{"formula": "TiPt3SSe7", "sg": "Pm", "case": "+0.8% strain applied along the [010] axis", "xc": "r²SCAN+D3(BJ)", "average volume per atom [Å³/atom]": 21.4}
{"formula": "Mg2HgZn2O5", "sg": "R3m", "xc": "MACE-MPA-0 (machine-learned potential)", "average volume per atom [Å³/atom]": 13.3}
{"formula": "GeSi3", "sg": "P21/m", "xc": "optB88-vdW", "average volume per atom [Å³/atom]": 21.6}
{"formula": "PdPtTe2", "sg": "Pmmm", "xc": "DFT (PBE)", "average volume per atom [Å³/atom]": 28.2}
{"formula": "defect chalcopyrite zinc indium selenide", "xc": "PET-OMAD-S (machine-learned potential)", "average volume per atom [Å³/atom]": 26.5, "measured": "volume = 26.60 Å³/atom (diffraction)"}
{"formula": "Al4HfZrC5", "sg": "R3m", "case": "-2% (0001) biaxial strain", "xc": "DFT (PBEsol)", "average volume per atom [Å³/atom]": 11.4}
{"formula": "scheelite-type hafnium germanate", "case": "+2.25% strain applied along the [110] axis", "xc": "SevenNet-0 (machine-learned potential)", "average volume per atom [Å³/atom]": 10.6, "measured": "unstrained HfGeO4 (I41/a): volume = 10.34 Å³/atom (diffraction)"}
{"formula": "DyLaNi10", "sg": "Immm", "xc": "DFT (PBE)", "average volume per atom [Å³/atom]": 13.8}
{"formula": "CdZnO2", "sg": "P-4m2", "case": "+0.75% strain applied along the [100] axis", "xc": "DFT (PBE)", "average volume per atom [Å³/atom]": 14.5}
{"formula": "ZrPdNi2Si4", "sg": "Pm", "case": "+3% (001) biaxial strain", "xc": "DFT (r2SCAN)", "average volume per atom [Å³/atom]": 14.4}
{"formula": "WMo3S3Se5", "sg": "P3m1", "case": "-3% (0001) biaxial strain", "xc": "PBE+D3(BJ)", "average volume per atom [Å³/atom]": 17.9}
{"formula": "LiPSe2", "sg": "C2/m", "xc": "PET-OMat-S (machine-learned potential)", "average volume per atom [Å³/atom]": 21.6}
{"formula": "hcp elemental iron", "sg": "P63/mmc", "xc": "DFT (PBE)", "remark": "doubtful", "average volume per atom [Å³/atom]": 10.2, "measured": "Fe (Im-3m): volume = 11.70 Å³/atom (8 K, diffraction)"}
{"formula": "ZnCdSSe", "sg": "Pm", "case": "+1% strain applied along the [010] axis", "xc": "Stillinger-Weber (force field)", "average volume per atom [Å³/atom]": 23.8}
{"formula": "alpha-gallium sesquioxide", "xc": "PET-MAD-S 1.6 (machine-learned potential)", "average volume per atom [Å³/atom]": 9.7, "measured": "Ga2O3 (C2/m): volume = 10.44 Å³/atom (273 K, diffraction)"}
{"formula": "Fe2CoPd", "sg": "P4/mmm", "case": "+0.8% strain applied along the [100] axis", "xc": "EAM (force field)", "average volume per atom [Å³/atom]": 12.3}
{"formula": "MgSnSeTe", "sg": "Ima2", "xc": "DFT-LDA", "average volume per atom [Å³/atom]": 25.9}
{"formula": "VTaCSi", "sg": "R3m", "xc": "MACE-MPA-0 (machine-learned potential)", "average volume per atom [Å³/atom]": 13.0}
{"formula": "ReSTe", "sg": "R3m", "case": "P = 6 GPa", "xc": "PBE+D3(BJ)", "average volume per atom [Å³/atom]": 18.2, "measured": "ReSTe (F-43m) at ambient pressure: volume = 21.19 Å³/atom (diffraction)"}
{"formula": "Zn4S2SeTe", "sg": "P1", "xc": "Stillinger-Weber (force field)", "average volume per atom [Å³/atom]": 22.9}
{"formula": "InAl5N6", "sg": "Cm", "xc": "PET-OMAD-S (machine-learned potential)", "average volume per atom [Å³/atom]": 11.2}
{"formula": "Bi2SSeTe", "sg": "R3m", "xc": "r²SCAN+D4", "average volume per atom [Å³/atom]": 30.1}
{"formula": "WMo3N4", "sg": "Fmm2", "case": "-1.6% uniaxial strain along [010]", "xc": "DFT (PBEsol)", "average volume per atom [Å³/atom]": 9.9}
{"formula": "CoNi2Si6", "sg": "Immm", "case": "+1% strain applied along the [010] axis", "xc": "DFT (r2SCAN)", "average volume per atom [Å³/atom]": 12.7}